Simulation summary

At the vdW-DF2 level, rhombohedral Zr2Nb3C2N3 [No. 160] shows an average volume per atom of 12.4 Å^3/atom.
At the PET-MAD-S 1.6 (machine-learned potential) level, monoclinic Y2In3BN6 [No. 8] shows an average volume per atom of 14.6 Å^3/atom.
According to DFT (PBE), ZrW2 [Fd-3m] has an average volume per atom of 18.6 Å^3/atom. Measurements on it find a volume of 18.51 Å³/atom (diffraction).
At the PBE+U level, hexagonal Mn2BiGaO5 [No. 194] shows an average volume per atom of 14.2 Å^3/atom.
According to SCAN, tetragonal LaNi2P2 [No. 139] (remark: doubtful: it relaxed to a cell whose proportions differ from the given one's by over 8%) has an average volume per atom of 15.8 Å^3/atom. In experiments on it, the volume is 15.47 Å³/atom (diffraction).
At the DFT-LDA level, orthorhombic bismuth trifluoride [No. 62] shows an average volume per atom of 13.0 Å^3/atom. As measured, BiF3 (Fm-3m) has a volume of 12.10 Å³/atom (295 K, diffraction).
At the DFT (PBEsol) level, hcp ruthenium [No. 194] (at p = 4 GPa) shows an average volume per atom of 13.2 Å^3/atom. Experimentally, Ru (P63/mmc) at ambient pressure has a volume of 13.57 Å³/atom (diffraction).
According to revPBE+D3(BJ), kesterite CZTS has an average volume per atom of 19.7 Å^3/atom. In experiments on it, the volume is 20.02 Å³/atom (293 K, diffraction).
At the EAM (force field) level, monoclinic Ta2W2Mo3 [No. 12] (biaxial ε∥ = -2.4%, (001) plane) shows an average volume per atom of 15.9 Å^3/atom.
According to MACE-MPA-0 (machine-learned potential), cubic germanium nitride [No. 220] (under uniaxial strain of +1.2% in the [110] direction) has an average volume per atom of 11.8 Å^3/atom.
According to DFT (PBEsol), D022 TaPd3 has an average volume per atom of 14.9 Å^3/atom. Experimentally, it has a volume of 15.01 Å³/atom (diffraction).
According to DFT (PBEsol), cubic lanthanum zinc titanate [No. 225] has an average volume per atom of 11.9 Å^3/atom. When La2ZnTiO6 (P21/c) is measured, the volume is 12.33 Å³/atom (diffraction).